Computed values

ordered SnS1.75Se0.25 [R3m], at a pressure of 1.5 GPa; DFT (r2SCAN) (remark: without LO-TO splitting); top zone-centre optical mode: 325 cm^-1
Al2BAs3 [I-4m2]; PET-OMAD-S (machine-learned potential) (remark: without LO-TO splitting); top zone-centre optical mode: 580 cm^-1
L10 IrV [P4/mmm], +1% (100) biaxial strain; AM05 (remark: without LO-TO splitting); top zone-centre optical mode: 241 cm^-1
delafossite GaCuO2, +1% (10-10) biaxial strain, out-of-plane dimension fixed; DFT (r2SCAN) (remark: without LO-TO splitting); top zone-centre optical mode: 700 cm^-1; vs experiment: unstrained GaCuO2 (rhombohedral delafossite, R-3m): highest zone-centre phonon = 729 cm⁻¹ (Raman spectroscopy)
ordered HfS1.5Se0.5 [C2/m]; rVV10 (remark: without LO-TO splitting); top zone-centre optical mode: 309 cm^-1
YPd2Al [P63/mmc], +1.12% shear strain between [11-20] and [1-100]; PET-OMAD-S (machine-learned potential) (remark: without LO-TO splitting); top zone-centre optical mode: 294 cm^-1
L12 TiAl3 [Pm-3m], -0.5% biaxial strain in the (001) plane; DFT-PBEsol (remark: without LO-TO splitting); top zone-centre optical mode: 358 cm^-1
BaPdZn2 intermetallic [R-3m], +3.6% (0001) biaxial strain, out-of-plane dimension fixed; DFT-PBEsol (remark: without LO-TO splitting); top zone-centre optical mode: 143 cm^-1
potassium iridium oxide KIrO2 [P6_3/mmc]; DFT-PBEsol (remark: without LO-TO splitting); top zone-centre optical mode: 527 cm^-1
RbLaTl2I6 [R3]; hybrid DFT (HSE06) (remark: without LO-TO splitting); top zone-centre optical mode: 125 cm^-1
VCrNi8 intermetallic [P4/m], +1.2% (001) biaxial strain; SevenNet-0 (machine-learned potential) (remark: without LO-TO splitting); top zone-centre optical mode: 282 cm^-1
Sc2HfPt3 intermetallic [Immm]; DFT (r2SCAN) (remark: without LO-TO splitting); top zone-centre optical mode: 225 cm^-1
AlB2-type NbB2 [P6/mmm]; DFT (LDA) (remark: without LO-TO splitting); top zone-centre optical mode: 832 cm^-1
Te [R-3]; DFT (r2SCAN) (remark: without LO-TO splitting); top zone-centre optical mode: 138 cm^-1; vs experiment: Te (P3221): highest zone-centre phonon = 142 cm⁻¹ (Raman)
Ge2Sn4SiC [Amm2], uniaxial strain ε = +1.6% along [100]; DFT-PBEsol (remark: without LO-TO splitting); top zone-centre optical mode: 496 cm^-1
CO2 [P42/mnm], at 6 GPa; rVV10 (remark: without LO-TO splitting); top zone-centre optical mode: 2289 cm^-1; vs experiment: CO2 (alpha-CO2 (cubic), Pa-3): highest zone-centre phonon = 2344 cm⁻¹ (film, 65 K, infrared transmission spectroscopy)
Si5C3Ge2 [I-4m2], +1.6% (001) biaxial strain, out-of-plane dimension fixed; DFT-PBEsol (remark: without LO-TO splitting); top zone-centre optical mode: 695 cm^-1
Ag2Al2STeSe2 [C2], -1% biaxial strain in the (001) plane; DFT-PBEsol (remark: without LO-TO splitting); top zone-centre optical mode: 412 cm^-1
lithium aluminum rhodium oxide Li2AlRhO4 [P2/m]; DFT-PBEsol (remark: without LO-TO splitting); top zone-centre optical mode: 620 cm^-1
LuTaO4 [Cmc21]; MACE-MPA-0+D3(BJ) (machine-learned potential) (remark: without LO-TO splitting); top zone-centre optical mode: 926 cm^-1
MgTiFe4 intermetallic [F-43m]; DFT (r2SCAN) (remark: doubtful; without LO-TO splitting); top zone-centre optical mode: 329 cm^-1
CsCl-type AlPd, +1.2% (001) biaxial strain; SG4 (remark: doubtful: the k-mesh, or the interpolation on it, may be too coarse; without LO-TO splitting); top zone-centre optical mode: 241 cm^-1
In2Cu2Te3S [C2]; DFT-PBEsol (remark: without LO-TO splitting); top zone-centre optical mode: 293 cm^-1
sodium tin bromide Na2SnBr4 [Cmmm]; MACE-MPA-0 (machine-learned potential) (remark: without LO-TO splitting); top zone-centre optical mode: 172 cm^-1